DFT results

Formula	Space group	System	Functional	E_form [eV per atom]	experiment
hexagonal Rh3PbSn2	P6/mmm	-	r2SCAN	-0.40	-
triclinic K2SiTe3	P-1	-	r2SCAN	-0.80	-
TiO2	Pnma	-	r2SCAN	-3.26	TiO2 (phase not stated): formation enthalpy -218 kcal/mol (291 K, crystalline)
rhombohedral ScRh3B2	R-3m	-	r2SCAN	-0.71	-
orthorhombic LiBePO4	Pnn2	-	r2SCAN+rVV10	-2.69	-
LaYSiI2	C2/m	-	r2SCAN+rVV10	-1.29	-
rhombohedral CsAu2Zn	R-3m	-	r2SCAN+rVV10	-0.25	-
rhombohedral BiScSe2	R-3m	-	r2SCAN+rVV10	-1.23	-
orthorhombic Sr2Ge2TeO9	I222	-	r2SCAN	-2.08	-
trigonal Hf2PbH2	P-3m1	-	rev-vdW-DF2	-0.21	-
Cs2NaBiBr6	I4/m	-	r2SCAN+rVV10	-1.56	-
tetragonal BaRh2Ge2	I4/mmm	-	PBE	-0.75	-
RaPbF4	Cm	-	HSE06	-3.14	-
triclinic RbVMoO6	P1	treated as non-magnetic	r2SCAN	-2.33	-
tetragonal Mo2Si3	I4/mmm	-	r2SCAN+rVV10	-0.28	-
tetragonal Li4Zn3Ga	P-4m2	-	r2SCAN	-0.27	-
cubic perovskite RbPbF3	-	-	r2SCAN+rVV10	-2.65	-
monoclinic BaScO2(OH)	Pm	-	r2SCAN	-2.82	-
orthorhombic CaPdAs	Pnma	-	r2SCAN	-1.04	-
monoclinic Mg2Zn3Ge4As9	C2	-	r2SCAN	-0.26	-
GeSbTe	P-3m1	-	r2SCAN+rVV10	-0.03	-
B2 PdIn	-	-	r2SCAN+rVV10	-0.58	formation enthalpy -122.8 kJ/mol (powder, 320 K, liquid-tin solution calorimetry)
K2BaGe2Te2O12	P-3	-	vdW-DF-cx	-1.68	-
orthorhombic Al2TaO4(PO4)	P222_1	-	r2SCAN+rVV10	-2.93	-